Simulation summary

Zn2Si (Fm-3m, No. 225), -2% biaxial strain in the (001) plane
functional: HSE06
remark: without LO-TO splitting
highest phonon wavenumber at q = 0 (without LO–TO splitting): 245 cm⁻¹

In2Ga2P3Sb (R3m, No. 160), on the lattice of In2Ga2As3Sb
functional: r2SCAN
remark: without LO-TO splitting
highest phonon wavenumber at q = 0 (without LO–TO splitting): 324 cm⁻¹

Nb2RuAg (P4/mmm, No. 123), on the lattice of Nb2RuNi
functional: HSE06
remark: without LO-TO splitting
highest phonon wavenumber at q = 0 (without LO–TO splitting): 289 cm⁻¹

chromium diarsenide (P-6m2, No. 187)
functional: MACE-MPA-0 (machine-learned potential)
remark: doubtful: it relaxed to a cell whose proportions differ from the given one's by over 8%; without LO-TO splitting
highest phonon wavenumber at q = 0 (without LO–TO splitting): 191 cm⁻¹

Mg2LaZn2 (I4/mmm, No. 139)
functional: vdW-DF2
remark: doubtful: the differences between the cells may be largely numerical noise or rounding; without LO-TO splitting
highest phonon wavenumber at q = 0 (without LO–TO splitting): 258 cm⁻¹

ordered Sn0.5Ge0.125Si0.375 (R3m, No. 160), +6.75% shear strain between [1-100] and [0001]
functional: PBEsol
remark: without LO-TO splitting
highest phonon wavenumber at q = 0 (without LO–TO splitting): 432 cm⁻¹

Hg7Se6Te (R3m, No. 160), at 1.5 GPa
functional: r2SCAN
remark: without LO-TO splitting
highest phonon wavenumber at q = 0 (without LO–TO splitting): 182 cm⁻¹

1T-platinum disulfide (P-3m1, No. 164), +3% biaxial strain in the (10-10) plane
functional: LDA
remark: without LO-TO splitting
highest phonon wavenumber at q = 0 (without LO–TO splitting): 328 cm⁻¹
experiment: PtS2 (P-3m1): highest zone-centre phonon 343 cm⁻¹ (film, Raman)